First-principles data

formula, symmetry, case, functional, computed band gap [eV], lab value
ordered Ti0.5Zr0.5O2, P-4m2, at a pressure of 3 GPa, B3LYP, 4.24, "Ti0.5Zr0.5O2 (alloy, Pbcn) at ambient pressure: band gap = 3.65 eV (diffuse reflectance at room temperature)"
GeSi9, I-4m2, -, GFN1-xTB (tight binding), 0.46, -
Li4BaMgSi2, Pmm2, -, PBEsol+D3, 0.00, -
In2CuO4, Fd-3m, -, rVV10, 0.00, -
AlSrGeH, P3m1, -, SCAN, 0.92, -
WMoSe4, P-6m2, -, HSE06@PBE, 1.20, "Mo0.5W0.5Se2 (monolayer, P63/mmc): optical gap = 1.57 eV (monolayer, 300 K, photoluminescence)"
SnWO5, I4mm, -, SCAN, 2.55, -
Sn2Ni2CuAg3, P-4m2, +0.8% uniaxial deformation along [100], DFT (PBE), 0.00, -